BaLu6Ge7O24 (P21/m): calculated and measured properties

Volume: calculated: r²SCAN 13.78 Å³/atom | experiment: 13.76 Å³/atom (298 K, diffraction)